Calculated properties

Mn3Ga (P63/mmc), (0001) surface, 4.0 Å film | LDA | work function: 5.14 eV
hexagonal plumbous bromide (PbBr2) (P6_3mc, No. 186), two-dimensional crystal, 2 layers | rev-vdW-DF2 | calculated band gap: 2.66 eV; vs experiment: bulk PbBr2 (Pnma): band gap 4.1 eV (8 K, two-photon excitation spectroscopy)
monoclinic BiSbSnTe4 (C2/m, No. 12), two-dimensional crystal, 2 layers | HSE06@PBE | electron affinity: 4.19 eV
NaNbO3, (10-11) film, about 9 Å thick, with S for the outermost O | HSE06@PBE | calculated smallest direct gap: 4.320 eV
hexagonal CoSiTi (P-62m, No. 189) | MACE-MPA-0 (machine-learned potential) | formation energy: -0.80 eV per atom
rhombohedral Al9Sr5 (R-3m, No. 166), neutral Al vacancy defect (11-fold site), 28-atom cell | GGA-PBE | mean outward shift of the defect site's first shell of neighbours: 0.013 Å | largest shift of a host atom: 0.199 Å
orthorhombic ordered Sc0.6In0.4N (Immm, No. 71), (010) surface plane, 9.1 Å film | rev-vdW-DF2 | electron affinity: 2.99 eV
rhombohedral ordered In0.5Al1.5O3 (R3, No. 146), Si-for-Al substitution (site 1 of 3), 1 in 12 | r2SCAN+rVV10+SOC (remark: doubtful: it includes the strain energy of another functional's geometry) | substitution energy: 3.68 eV
hexagonal cadmium monosulfide (CdS) (P6_3mc, No. 186) | WC | formation energy: -0.64 eV per atom; vs experiment: CdS (α (hexagonal), P63mc): formation enthalpy -162 kJ/mol (298 K)
orthorhombic ordered Ge0.75Si0.25O2 (Pmmm, No. 47) | MACE-MPA-0+D3(BJ) (machine-learned potential) | volume: 9.1 Å³ per atom
monoclinic ordered MoS1.5Se0.5 (Pm, No. 6), two-dimensional crystal, 4 layers | LDA (remark: doubtful) | ionization energy: 5.93 eV
orthorhombic ordered In0.6Al0.4As0.4Sb0.6 (Imm2, No. 44), (100) surface plane, 6.7 Å film | r²SCAN | calculated band gap: 0.30 eV
monoclinic Ge2N4Sn (P2_1/m, No. 11), Al-for-Ge substitution (site 2 of 2), 1 in 8 | r²SCAN | net spin moment of the cell: 1 μB | largest spin moment on one atom: 0.270 μB
trigonal ordered In0.5Ga0.5As (P3m1, No. 156), Sn-for-As substitution (next to 1 Ga and 3 In), 1 in 18 | GGA-PBE (remark: doubtful) | net spin moment of the cell: 0.500 μB | largest spin moment on one atom: 0.057 μB
rock-salt barium monosulfide (Fm-3m, No. 225), (001) surface plane, 16.1 Å film | PBE+D3(BJ) | surface energy: 0.47 J/m²
L10-ordered GaMn, Mo-for-Mn substitution, under +1.5% of biaxial strain in the (001) plane, 25% Mo | PW91 | density of states within about 0.4 eV of the Fermi level: 0.556 states/eV per atom | spin polarisation near the Fermi level: -13.17 % | net spin moment of the cell: 8.767 μB | largest spin moment on one atom: 2.812 μB
petříčekite (copper diselenide), (100) surface plane, 7.4 Å film | optB88-vdW (remark: doubtful: it includes the strain energy of another functional's geometry) | surface energy: 0.58 J/m²
Zn2SSe (P3m1), (11-20) surface, 5.8 Å film | PET-OMAD-S+D3(BJ) (machine-learned potential) | surface energy: 0.68 J/m²
GeSiW, slab cut parallel to the (001) plane, about 12 Å thick ({101} on the underlying tetragonal axes) | GGA-PBE | work function: 4.67 eV
monoclinic As2In5NP2 (Cm, No. 8), neutral antisite In on the As sublattice (site 2 of 2), 30-atom cell | r²SCAN | mean outward shift of the defect site's first shell of neighbours: 0.115 Å | largest shift of a host atom: 0.288 Å
SnSiGe2 (I-42d), (110) surface, 8.4 Å film, hydrogen-capped | RPBE | electron affinity: 3.30 eV
delta-tungsten mononitride (P-6m2, No. 187), (11-20) surface plane, 7.2 Å film | SevenNet-0 (machine-learned potential) | surface energy: 1.09 J/m²
B19 IrW, (100) surface plane, 8.9 Å film | r²SCAN | density of states within about 0.2 eV of the Fermi level: 0.730 states/eV per atom
CHf2Sn MAX phase (P6_3/mmc, No. 194), In-for-Sn substitution, 1 in 8 | r²SCAN | lattice constant a: 3.328 Å | lattice constant c: 14.43 Å | mean distance from the doped site to its 12 nearest neighbours: 3.203 Å | change in volume per atom: 0.120 %